Simulation summary

formula  symmetry  system  theory  remark  result  observed
Ti  Fm-3m  -  PBE  -  density of states within about 0.2 eV of the Fermi level 1.735 states/eV per atom; mean Fermi velocity 3.348 10⁵ m/s; shear modulus (Hill average) 36.74 GPa; Young's modulus (Hill average) 98.96 GPa; elastic constant C11 132.4 GPa; elastic constant C12 95.09 GPa  Ti (P63/mmc): Young's modulus 110 GPa (annealed); Ti (α (hcp), P63/mmc): shear modulus 44 GPa (293 K)
LaB₆ (lanthanum hexaboride)  Pm3̄m, #221  strained +4.5% in shear between [110] and [001]  r²SCAN  without LO-TO splitting  highest zone-center phonon 1260 cm⁻¹  unstrained LaB6 (Pm-3m): highest zone-centre phonon 1234 cm⁻¹ (powder, Raman scattering)
Al2 Lu1 O6 Sc1  P3̄m1, #164  -  PBE  -  density 5.574 g/cm³; mean distance to the nearest neighbour 1.934 Å; lattice constant a 3.316 Å; lattice constant c 11.57 Å; mean distance from the Sc site to its 6 nearest neighbours 2.155 Å  -
In1 N4 Sc1 Y2  C2/m, #12  ε_biax = +2% in the (100) plane  PBE  -  static dielectric constant 71.2  -
AlCl₃ (aluminum trichloride)  C2/m, #12  -  LDA  -  calculated smallest direct gap 4.969 eV  -
cuprite dicopper oxide  -  -  PBE0  -  calculated band gap 2.84 eV  band gap 2.1 eV (298 K)
Nb1 O6 Rb2 V1  Fm3̄m, #225  -  HSE06  -  calculated smallest direct gap 1.628 eV  -
C1 Pb1 Sn1 V1  P3m1, #156  -  PET-OMat-S (machine-learned potential)  -  shear modulus (Hill average) 28.21 GPa; Young's modulus (Hill average) 73.69 GPa; elastic constant C11 105.0 GPa; elastic constant C12 42.09 GPa; elastic constant C13 38.60 GPa; elastic constant C33 122.7 GPa  -